Computed values

Within MACE-MPA-0 (machine-learned potential), BaFe2Se4 [I4/m] (remark: not the ground state) is found to have a mean atomic volume of 24 Å³/atom.
CuSc3As2Te2 [P-4m2] was studied in DFT-HSE06, where its mean atomic volume equals 29 Å³/atom.
Within vdW-DF3-opt2, CuGaAl [F-43m] is found to have a mean atomic volume of 16 Å³/atom.
CeCuSi [P6_3/mmc] was studied in PBEsol+U, where its mean atomic volume equals 19 Å³/atom. Experiment gives CeCuSi (P63/mmc) a volume of 20.44 Å³/atom (diffraction).
Ga2NAs [P3m1] (biaxially strained by -0.5% in the (0001) plane) was studied in SCAN, where its mean atomic volume equals 17 Å³/atom.
Within DFT-r2SCAN, Ca2Hf3O8 [C2/m] is found to have a mean atomic volume of 14 Å³/atom.
Within vdW-DF3-opt2, Zn3SiGe2P6 [C2] is found to have a mean atomic volume of 20 Å³/atom.
Within DFT-r2SCAN, Cu2ZnGa2Se5 [Cm] is found to have a mean atomic volume of 22 Å³/atom.
SrPtCuZn [R3m] was studied in BEEF-vdW, where its mean atomic volume equals 22 Å³/atom.
NaInO2 [I-42d] was studied in DFT-r2SCAN, where its mean atomic volume equals 15 Å³/atom.
Within DFT-PBEsol, PbSnSSe [R3m] is found to have a mean atomic volume of 26 Å³/atom.
Within DFT-r2SCAN, LaPdPb2Si [I4mm] is found to have a mean atomic volume of 25 Å³/atom.